* ordered Hf<sub>0.25</sub>Ti<sub>0.75</sub>O<sub>2</sub> (Immm, no. 71): DFT-HSE06 calculated widest gap in the density of states around E<sub>F</sub> 3.467 eV, calculated highest occupied to lowest unoccupied eigenvalue gap 3.467 eV
* ordered Al<sub>0.625</sub>In<sub>0.125</sub>Ga<sub>0.25</sub>P<sub>0.75</sub>As<sub>0.25</sub> (P1, no. 1), neutral Cu in an interstitial position (Cu<sub>i</sub>), 32-atom cell: DFT-r2SCAN calculated widest gap in the density of states around E<sub>F</sub> 0.908 eV, calculated highest occupied to lowest unoccupied eigenvalue gap 0.000 eV
* ordered InGa<sub>0.5</sub>Al<sub>0.5</sub>O<sub>3</sub> (P-6m2, no. 187), neutral Ga-on-In antisite (GaIn), 30-atom cell: HSE06@PBE calculated widest gap in the density of states around E<sub>F</sub> 3.089 eV, calculated highest occupied to lowest unoccupied eigenvalue gap 3.089 eV
* BiSb3SeTe5 (Cm): r2SCAN+D3(BJ) calculated widest gap in the density of states around E<sub>F</sub> 0.305 eV, calculated highest occupied to lowest unoccupied eigenvalue gap 0.305 eV
* SnSi<sub>5</sub>C<sub>6</sub> (P3m1, no. 156): r2SCANh calculated widest gap in the density of states around E<sub>F</sub> 1.770 eV, calculated highest occupied to lowest unoccupied eigenvalue gap 1.770 eV
* CdSbS<sub>2</sub>Br (C2/m, no. 12): DFT-HSE06 calculated widest gap in the density of states around E<sub>F</sub> 2.278 eV, calculated highest occupied to lowest unoccupied eigenvalue gap 2.278 eV
* Al<sub>2</sub>S<sub>3</sub> (aluminium sulphide) (Cc, no. 9): PBE+D3 calculated widest gap in the density of states around E<sub>F</sub> 2.809 eV, calculated highest occupied to lowest unoccupied eigenvalue gap 2.809 eV; vs experiment: Al2S3 (P61): band gap = 4.1 eV
* α-silicon nitride, Ge on the Si site (GeSi) (site 2 of 2), 1 in 12: HSE06@PBE calculated widest gap in the density of states around E<sub>F</sub> 5.810 eV, calculated highest occupied to lowest unoccupied eigenvalue gap 5.810 eV; vs experiment: undoped Si3N4 (P31c): optical gap = 5.6 eV (powder, diffuse reflectance edge)
* ordered Cd<sub>0.5</sub>Zn<sub>0.5</sub>SnO<sub>3</sub> (R3, no. 146), neutral O vacancy defect (VO) (4-fold site), 40-atom cell: HSE06@PBE calculated widest gap in the density of states around E<sub>F</sub> 1.970 eV, calculated highest occupied to lowest unoccupied eigenvalue gap 1.970 eV
* ordered AlIn<sub>0.5</sub>Ga<sub>0.5</sub>O<sub>3</sub> (P-3m1, no. 164), neutral O vacancy defect (VO) (next to 3 Al), 30-atom cell: DFT-PBE calculated widest gap in the density of states around E<sub>F</sub> 1.339 eV, calculated highest occupied to lowest unoccupied eigenvalue gap 1.339 eV
* InGaTe2, sheet: HSE06@PBE calculated widest gap in the density of states around E<sub>F</sub> 2.179 eV, calculated highest occupied to lowest unoccupied eigenvalue gap 2.179 eV
* ordered Mg<sub>0.75</sub>Cd<sub>0.25</sub>F<sub>2</sub> (P2/m, no. 10), neutral Mg vacancy defect (VMg) (site 2 of 2), 24-atom cell: DFT-PBE calculated widest gap in the density of states around E<sub>F</sub> 4.698 eV, calculated highest occupied to lowest unoccupied eigenvalue gap 0.000 eV